First-principles data

Calculations on 1T-platinum disulphide (P-3m1, trigonal) with r2SCAN+D3(BJ) yield an atomic volume of 18.5 Å³ per atom. When it is measured, the volume is 18.26 Å³/atom (diffraction).